Simulation summary

ordered ReGe₀.₅Si₀.₅ (space group P6̄m2) by r²SCAN => calculated band gap 0.00 eV
Na₂MgMnF₆ (space group R3) by r2SCAN+U => volume 12.2 Å³/atom
LiCu₄B₁₀C₁₀N₁₀I₅ (space group P1) by r2SCAN+rVV10 => net magnetic moment 0.00 μB/atom
RbK2Na6Bi3 (space group P-3m1) by r2SCAN+rVV10 => volume 30.3 Å³/atom
Cs₈AuTl₆In₅ (space group P6₃/m) by r2SCAN+rVV10 => shear modulus 8 GPa, Young's modulus 20 GPa
LiIrSe2 (space group P-3m1), temperature: 300 by self-consistent phonons (a learned potential corrected by r2SCAN+rVV10, on DFT's structure as the potential relaxed it when warm) => lowest static frequency in the superlattice at 300 K by SCPH in a potential corrected to r2SCAN 36 cm⁻¹, static frequency of the softest mode that doubles the cell at 300 K by SCPH in a potential corrected to r2SCAN 36 cm⁻¹, static frequency of the lowest optical mode at Γ at 300 K by SCPH in a potential corrected to r2SCAN 184 cm⁻¹, static frequency of the lowest optical mode at Γ, if it's polar, at 300 K by SCPH in a potential corrected to r2SCAN 184 cm⁻¹, anharmonicity σ at 300 K by SCPH in a potential corrected to r2SCAN+rVV10 0.19, volume at 300 K by SCPH in a potential corrected to r2SCAN 18.11 Å³ per atom
B₂O₃-II, temperature: 300 by r²SCAN => lattice thermal conductivity along c at 300 K by the Boltzmann equation in r2SCAN 113.21 W/(m K), ratio of the lattice thermal conductivity to the linear expansion at 300 K in r2SCAN 29.66 MW/m; vs measured: B2O3 (amorphous): thermal conductivity = 0.58 W/(m K) (300 K)
GaSiAsSe (space group P-3m1) by PBEsol, with the gap widened to HSE06's => electronic permittivity with the gap widened to HSE06's 8.9, static permittivity with the gap widened to HSE06's 10.6
CsDySb₂TeSe₄ (space group Pnma) by r2SCAN+rVV10 (remark: 4f levels left out) => calculated band gap 1.07 eV
BiAl₂Te₃ (space group P3̄m1) by r2SCAN+D4 => bulk modulus 24 GPa
As₄S₃ (space group P2₁3), temperature: 600, bands: hse06, doping: 21 by Boltzmann transport with scattering in proportion to the density of states (r2SCAN's bands fitted to HSE06's, with spin-orbit coupling) => Seebeck coefficient with 10²¹ electrons per cm³ at 600 K, with scattering in proportion to the density of states -85 μV/K, Seebeck coefficient with 10²¹ holes per cm³ at 600 K, with scattering in proportion to the density of states 140 μV/K
half-Heusler TaPtGa by r²SCAN => bulk modulus 194 GPa
Pb3Ti4SnW4O24 (space group P1) by r2SCAN with the gap of HSE06, with independent particles => film's extinction coefficient k at 532 nm 0.00, film's refractive index n at 532 nm 2.65
CrHf₂Ge₂TaN₈ (space group P222₁) by PBEsol => bulk modulus 233 GPa
Ga2PSe (space group P42/m) by r2SCAN+rVV10 => calculated band gap 1.46 eV
Tl2InGaTe4 (space group P42/mcm) by HSE06 => calculated least direct gap 0.97 eV; vs measured: Tl2InGaTe4 (alloy, I4/mcm): band gap = 0.85 eV (thermal gap from resistivity and Hall carrier density)
Sr₂LaAlGe₂O₉ (space group P3m1), wavelength: 248, thickness: 2000, diameter: 50, bias: 3, gap: G0W0, bands: semilocal by AMSET (on r2SCAN's bands) => mobility of electrons in the photodiode 157.8 cm²/(V s), mobility of holes in the photodiode 10.5 cm²/(V s)
HgCd₂SeS₂ (space group Cmc2₁) by G0W0 with spin-orbit coupling => calculated band gap 1.46 eV
Ta₃N₂ (space group R3̄c) by r²SCAN => volume 12.3 Å³/atom
Au3Hg (space group P63/mmc), (10-10) surface by r²SCAN => surface energy 0.55 J/m2
CrMn4Cu2Al5Si6 (space group R-3m) by Meep, on r2SCAN => wire-grid extinction ratio at 365 nm 36.6 dB, wire-grid transmittance at 365 nm 64 %
Pd₂Au₃ (space group Cmcm) by r²SCAN => shear modulus 40 GPa, Young's modulus 111 GPa
Cs8Rb3O4 (space group P-3m1) by r2SCAN+rVV10 => formation energy -0.91 eV/atom
Dy₂RhCu (space group Fm3̄m), (331)-oriented surface by r²SCAN => surface energy 1.24 J/m2
Ag₂MgSnTe₄ (space group I4̄), temperature: 300 by r²SCAN => lattice thermal conductivity along c at 300 K by the Boltzmann equation in r2SCAN 1.37 W/(m K)
wurtzite MgS (space group P63mc) by r2SCAN+rVV10 (remark: without LO-TO splitting) => highest zone-center phonon frequency 344 cm-1; vs measured: MgS (Fm-3m): highest zone-centre phonon = 240 cm⁻¹ (infrared spectroscopy)
Be2SiO4 (space group P-42m), temperature: 300 by r²SCAN => lattice thermal conductivity along c at 300 K by the Boltzmann equation in r2SCAN 126.14 W/(m K)
Ag2Mg2Fe(AsO4)3 (space group C2/c), temperature: 300 by r2SCAN+U (remark: without scattering by spins) => lattice thermal conductivity in its best direction at 300 K by the Boltzmann equation in r2SCAN+U 2.23 W/(m K), mean lattice thermal conductivity with one isotope of each element at 300 K by the Boltzmann equation in r2SCAN+U 1.87 W/(m K), lattice thermal conductivity along a at 300 K by the Boltzmann equation in r2SCAN+U 2.05 W/(m K), lattice thermal conductivity along b at 300 K by the Boltzmann equation in r2SCAN+U 1.33 W/(m K), lattice thermal conductivity along c at 300 K by the Boltzmann equation in r2SCAN+U 2.13 W/(m K)
Mo2Tc (space group I4/mmm), (213) surface by r2SCAN+rVV10 => work function 4.28 eV
Pt2AuIn3Sn3 (space group P3m1) by r2SCAN+rVV10 => bulk modulus 98 GPa
MgIn₃SnP₅ (space group P2₁) by r2SCAN+rVV10 => bulk modulus 68 GPa
Li2Mg4Pd4GeSb3 (space group Cmm2) by r2SCAN+rVV10 => contrast of the reflectance between polarisations at 633 nm 2 points, redness a* less yellowness b* 11